DFT results

tetragonal Y₂SiWO₈ (space group I4̄) / SCAN / calculated band gap: 3.22 eV
α-cristobalite silica, +3% biaxial strain in the (110) plane / HSE06 / calculated smallest direct gap: 7.482 eV [observed: unstrained SiO2 (P42/mnm): optical gap 8.75 eV (single crystal, 290 K, optical absorption threshold)]
rhombohedral YInN₂ (space group R3̄m) / PW91 (remark: doubtful: it includes the strain energy of another functional's geometry) / energy relative to the P-3m1 order: -11.55 meV/atom
cubic AlN (aluminum nitride) (space group F4̄3m), -1% biaxial strain in the (111) plane / vdW-DF-C09 / calculated band gap: 3.21 eV [observed: unstrained AlN (zinc blende, F-43m): band gap 5.34 eV (indirect)]
trigonal Ga₃B₃N₅Sb (space group P3m1) / PBE+D3(BJ) / volume: 10.5 Å³ per atom
Al2S3 (space group R-3c) / PBE+D2 / calculated smallest direct gap: 2.732 eV [observed: Al2S3 (P61): band gap 4.1 eV]
K (space group Im-3m) / r2SCAN / volume: 76.4 Å³ per atom [observed: volume 72.23 Å³/atom (78 K, diffraction)]
alpha-BeCl2 (space group Ibam), +2.4% biaxial strain in the (001) plane / rVV10 / volume: 22.4 Å³ per atom [observed: unstrained BeCl2 (Ibam): volume 22.58 Å³/atom (diffraction)]
cubic Ti₃SiGe₄ (space group P4̄3m) / MACE-MPA-0 (machine-learned potential) / volume: 26.2 Å³ per atom
cubic yttrium oxide, at 12 GPa / r2SCAN / calculated band gap: 5.04 eV [observed: Y2O3 (cubic, Ia-3) at ambient pressure: band gap 5.6 eV]
triclinic Sn₂Sb₂Te₅ (space group P1̄), P-1 order with 50% unlike pairs / PBEsol / formation energy: -0.15 eV per atom
monoclinic GeSe₂O₆ (space group P2₁/c), on the lattice of TiSe2O6 / PBE / calculated smallest direct gap: 2.833 eV [observed: unstrained GeSe2O6 (P21/c): band gap 5.27 eV (powder, optical diffuse reflectance)]
trigonal GeY₂Sb₂Te₇ (space group P3m1), +3% biaxial strain in the (0001) plane / rev-vdW-DF2 / calculated smallest direct gap: 0.423 eV
TaIrS4 (space group Pmn21), +0.8% biaxial strain in the (001) plane / PET-MAD-S 1.6+D3(BJ) (machine-learned potential) / volume: 19.7 Å³ per atom
monoclinic CdSnO₃ (cadmium metastannate) (space group C2/m), +1.2% uniaxial strain along [010] / PBE (remark: doubtful) / hole mass (harmonic mean over directions): 2.734 m_e
tetragonal YScN₂ (space group P4/mmm), +1.8% shear strain between [001] and [110] / PBE / energy relative to the unstrained cell: 1.856 meV/atom / shear stress: 2.497 GPa
tetragonal Co₃Pt₂Cu₃ (space group P4̄m2), +2.25% uniaxial strain along [001], other dimensions held / PBEsol / density of states within about 0.2 eV of the Fermi level: 1.100 states/eV per atom / spin polarisation near the Fermi level: -64.86 % / largest spin moment on one atom: 1.792 μB / uniaxial stress, positive in tension: 6.139 GPa
orthorhombic Mn₅FeSn₂ (space group Amm2), +2% uniaxial strain along [010] / PBEsol / volume: 13.3 Å³ per atom
trigonal TiO₂ (titanium dioxide) (space group P3₂21), +1.6% biaxial strain in the (0001) plane / PW91 / volume: 20.2 Å³ per atom [observed: unstrained TiO2 (P42/mnm): volume 10.38 Å³/atom (diffraction)]
Cs2Sn2Cl3Br3 (space group P4mm) / PBE / lattice constant a: 5.765 Å / lattice constant c: 11.53 Å / density: 3.679 g/cm³ / mean distance to the nearest neighbour: 3.075 Å / shortest distance from Sn to its first shell of neighbours: 2.712 Å / longest distance from Sn to its first shell of neighbours: 3.012 Å
WReS4 (space group P-3m1) / SevenNet-l3i5 (machine-learned potential) (remark: doubtful: it includes the strain energy of another functional's geometry) / formation energy: -0.54 eV per atom
orthorhombic RuNbN₂ (space group Pmm2) / PET-OMAD-S (machine-learned potential) / volume: 10.7 Å³ per atom
trigonal Ti₂TaWN₄ (space group P3m1) / PBEsol / density of states within about 0.2 eV of the Fermi level: 0.400 states/eV per atom
cubic CoAl (cobalt aluminide) (space group P2₁3) / PBEsol / density of states within about 0.2 eV of the Fermi level: 0.776 states/eV per atom / shear modulus (Hill average): 91.72 GPa / Young's modulus (Hill average): 234.9 GPa / elastic constant C11: 315.4 GPa / elastic constant C12: 110.1 GPa / elastic constant C44: 85.07 GPa [observed: CoAl (B2, Pm-3m): Young's modulus 294 GPa]
ZnCdPbO3 (space group P4mm), at 6 GPa / LDA / volume: 13.2 Å³ per atom
trigonal ZrCrSb₂ (space group P3̄m1) / PBEsol (remark: not the ground state) / formation energy: -0.29 eV per atom
Zr2VW3 (space group Cmmm) / SevenNet-0 (machine-learned potential) / volume: 17.6 Å³ per atom
A7 antimony, +2% biaxial strain in the (0001) plane / PBEsol / lowest optical phonon at the zone centre (negative if imaginary): 70.48 cm⁻¹
monoclinic ScGaN₂ (space group C2/m) / PET-MAD-S 1.6 (machine-learned potential) / formation energy: -1.18 eV per atom
orthorhombic Mo₃NbC₃Si (space group Immm) / r2SCAN / density: 7.728 g/cm³ / mean distance to the nearest neighbour: 2.203 Å / lattice constant a: 4.582 Å / lattice constant b: 4.625 Å / lattice constant c: 9.021 Å / mean distance from the Mo site to its 6 nearest neighbours: 2.288 Å
trigonal NiSb₂O₆ (nickel antimonate) (space group P3̄1m), on the lattice of NiAs2O6 / PBE / calculated band gap: 1.30 eV [observed: NiSb2O6 (tetragonal trirutile, P42/mnm): band gap 3.2 eV (powder, nanostructure, UV-vis absorption)]
rhombohedral InGa₃O₆ (space group R3) / LDA (remark: doubtful: it includes the strain energy of another functional's geometry) / formation energy: -2.14 eV per atom